Simulation summary

1. Li₂BeCl₄ (lithium beryllium chloride) (space group #121): r²SCAN, for one domain at 0 K size of the longitudinal piezoelectric coefficient d along c 0.0 pC/N
2. Nb₂CoB₂ (niobium cobalt boride) (space group #127): DFT (r2SCAN) energy of formation -0.66 eV per atom
3. WMoSe₄ (tungsten molybdenum selenide) (space group #51): DFT (r2SCAN) net moment 0.00 μB per atom
4. pharmacolite (CaHAsO₄·2H₂O): r²SCAN+rVV10 net moment 0.00 μB per atom
5. Li4MoB4 (space group P-3m1): DFT (r2SCAN) net moment 0.00 μB per atom
6. intermetallic AcCu₂Ag₃ (space group #191): DFT (r2SCAN) net moment 0.00 μB per atom
7. ScMoB4 (space group P6/mmm): DFT (r2SCAN) net moment 0.00 μB per atom
8. calcite-type AlBO₃ (space group #167): r²SCAN+rVV10 volume 7.9 Å³ per atom [expt.: volume 7.91 Å³/atom (diffraction)]
9. Sc₂S₃ (scandium sulfide) (space group #12): HSE06, of the electrons alone, at long wavelengths refractive index 2.534, birefringence 0.093
10. intermetallic RbCaBi (space group #62), temperature: 300: Boltzmann equation in PET-MAD (on a structure that the potential relaxed and DFT didn't) mean lattice thermal conductivity at 300 K by the Boltzmann equation in a learned potential 1.30 W/(m K), lattice thermal conductivity in its best direction at 300 K by the Boltzmann equation in a learned potential 1.70 W/(m K), lattice thermal conductivity in its worst direction at 300 K by the Boltzmann equation in a learned potential 1.00 W/(m K), ratio of the best direction's lattice thermal conductivity to the worst's at 300 K by the Boltzmann equation in a learned potential 1.71, mean lattice thermal conductivity with one isotope of each element at 300 K by the Boltzmann equation in a learned potential 1.30 W/(m K), mean width of the phonons, as a share of their frequency, at 300 K by the Boltzmann equation in a learned potential 1.4 %
11. In1 P1 S4 (space group #82): hybrid DFT (HSE06) theoretical least direct gap 3.49 eV [expt.: band gap 3.44 eV]
12. LiMgSb (lithium magnesium antimonide) (space group #186): hybrid DFT (HSE06) theoretical band gap 1.60 eV
13. NaPdAg (space group Imma): DFT (r2SCAN) volume 19.3 Å³ per atom
14. intermetallic LaYCd₄ (space group #47): DFT (r2SCAN) volume 25.5 Å³ per atom
15. intermetallic LuPt₂Au (space group #119): DFT (r2SCAN) volume 17.4 Å³ per atom
16. H2 Si1 (space group #63): r²SCAN+rVV10 net moment 0.00 μB per atom
17. As2 K2 Si1 (space group #72): DFT (r2SCAN) theoretical Kane energy of the transition across the least direct gap 0.33 eV, theoretical height of the onset of absorption above the band gap 0.49 eV
18. B2 Na1 O6 Sb1 (space group #148), temperature: 300: Boltzmann equation in PET-MAD, on a structure that the potential relaxed and DFT didn't share of the lattice thermal conductivity that is tunnelling between modes at 300 K by the Boltzmann equation in a learned potential 2 %, share of the heat-carrying phonons' scattering that is by four-phonon collisions at 300 K by the Boltzmann equation in a learned potential 10 %, free path beyond which half of the heat is carried at 300 K by the Boltzmann equation in a learned potential 44.8 nm
19. intermetallic La₄PaCoRu (space group #9): r²SCAN, from the Fermi surface mean plasma frequency 1.81 eV
20. GaAlS₂ (gallium aluminum sulfide) (space group #156), temperature: 300, bands: hse06, carriers: holes, doping: 19: derived from HSE06 and from r²SCAN's bands fitted to HSE06's (with spin-orbit coupling) theoretical band gap with spin-orbit coupling 2.14 eV
21. At1 Bi1 O1 (space group #166): hybrid DFT (HSE06) theoretical least direct gap 2.13 eV
22. As1 P1 Se3 (space group #143): DFT (r2SCAN) net moment 0.00 μB per atom
23. CdI2-type MgI₂: r²SCAN, averaged at 300 K mean hole mass 1.16 mₑ
24. Pd2CdZn (space group Cmmm): DFT (r2SCAN) net moment 0.00 μB per atom